Simulation summary

Compound & Symmetry & Case & Method & Remark & Result & lab value \\
\hline
InNaO & P4/mmm, tetragonal & - & WC & - & density of states within about 0.2 eV of the Fermi level 0.218 states/eV per atom & - \\
BaHfFe$_{2}$Si$_{2}$ & P4mm, tetragonal & biaxially strained by +1.6% in the (100) plane & r2SCAN+rVV10 & - & density of states within about 0.2 eV of the Fermi level 0.683 states/eV per atom & - \\
InGa$_{6}$Sb$_{7}$ & Imm2, orthorhombic & uniaxially strained by +1.5% along [010] & DFT-PBEsol & - & longest distance from Sb to its first shell of neighbours 2.818 Å; mean transverse strain -0.370 % & - \\
Zr$_{3}$Sn$_{3}$N$_{8}$ & R3, rhombohedral & - & DFT-PBEsol & - & volume 15.3 Å³/atom & - \\
rock salt SnSe & Fm$\bar{3}$m, cubic & biaxially strained by +2% in the (001) plane & DFT-PBEsol & - & density 6.034 g/cm³; mean distance to the nearest neighbour 2.962 Å; shortest distance from Sn to its first shell of neighbours 2.962 Å; longest distance from Sn to its first shell of neighbours 3.030 Å; strain normal to the (001) plane -0.295 % & unstrained SnSe (Pnma): density = 6.179 g/cm³ (273 K) \\
YSi$_{2}$TaO$_{8}$ & I$\bar{4}$m2, tetragonal & - & DFT-PBEsol & - & calculated smallest direct gap 3.641 eV & - \\
6H-SiC & P63mc & started as P63mc (form 2) & GFN1-xTB (tight binding) & - & energy relative to the R3m structure -2.81 meV/atom & - \\
ZrTi$_{2}$N$_{3}$ & I4/mmm, tetragonal & uniaxially strained by -4.5% along [100] & DFT-PBEsol & - & lattice constant c 13.07 Å; density 6.315 g/cm³; mean distance to the nearest neighbour 2.081 Å; shortest distance from Zr to its first shell of neighbours 2.149 Å; longest distance from Zr to its first shell of neighbours 2.221 Å; mean transverse strain 1.175 % & - \\
NbRu & P4/mmm & at 3 GPa & DFT-PBEsol & - & density of states within about 0.2 eV of the Fermi level 1.141 states/eV per atom; mean Fermi velocity 4.737 10⁵ m/s & - \\
ordered Sn$_{0.5}$Si$_{0.5}$C & P3m1, trigonal & biaxially strained by -2.4% in the (0001) plane & DFT-PBEsol & - & mean electron effective mass 0.46 m_e & - \\
Mo3ReS8 & Pmm2, No. 25 & [100] axis strained uniaxially by -3% & PBE+D3(BJ) & - & lattice constant a 3.038 Å; lattice constant b 12.12 Å; lattice constant c 5.483 Å; density 6.007 g/cm³; mean distance to the nearest neighbour 2.384 Å; shortest distance from Mo to its first shell of neighbours 2.382 Å & - \\
Cr$_{2}$GaAs & P2$_{1}$, monoclinic & under +6.75% shear between [100] and [010] & DFT (r2SCAN) & - & density of states within about 0.2 eV of the Fermi level 0.697 states/eV per atom; spin polarisation near the Fermi level 17.24 %; largest spin moment on one atom 2.069 μB & - \\
Ga$_{5}$AlN$_{6}$ & Cm, monoclinic & uniaxially strained by -3.6% along [010] & SevenNet-l3i5 (machine-learned potential) & - & energy relative to the unstrained cell 12.95 meV/atom; uniaxial stress, positive in tension -10.15 GPa & - \\
Li$_{3}$BiCo$_{2}$O$_{6}$ & C2/m, monoclinic & - & PBE+U & - & volume 10.3 Å³/atom & - \\
GaBAl$_{4}$N$_{6}$ & Cm, monoclinic & - & DFT-PBEsol & - & volume 9.8 Å³/atom & - \\
MnBr$_{2}$ & C2/m, monoclinic & - & rev-vdW-DF2 & - & shortest distance from Mn to its first shell of neighbours 2.673 Å; longest distance from Mn to its first shell of neighbours 2.684 Å & - \\
TiVSi$_{4}$ & P2/c, monoclinic & - & DFT (LDA) & - & volume 12.9 Å³/atom & - \\
PbSe & Pm-3m & - & LAK & - & density of states within about 0.2 eV of the Fermi level 0.196 states/eV per atom; mean Fermi velocity 4.151 10⁵ m/s & - \\
CrMoN2 & Pmm2 & - & DFT-PBEsol & - & volume 8.9 Å³/atom & - \\
YIn2 & P4/nmm & - & DFT-PBEsol & - & volume 25.4 Å³/atom & - \\
NbSiC$_{2}$ & P6$_{3}$mc, hexagonal & - & PET-OMat-S (machine-learned potential) & - & elastic constant C44 53.93 GPa & - \\
InBi & Pmmn, orthorhombic & -3% equibiaxial strain in (001), other strain components zero & DFT-PBEsol & doubtful & mean Fermi velocity 10.41 10⁵ m/s; energy relative to the unstrained cell 22.39 meV/atom & - \\
Tl$_{3}$Mg & P6$_{3}$/mmc, hexagonal & uniaxially strained by +1.5% along [11$\bar{2}$0] & DFT (r2SCAN) & doubtful & density of states within about 0.2 eV of the Fermi level 0.426 states/eV per atom & - \\
AuCu3-type LaPb$_{3}$ & - & - & DFT-PBEsol & - & volume 29.0 Å³/atom & volume = 30.16 Å³/atom (diffraction) \\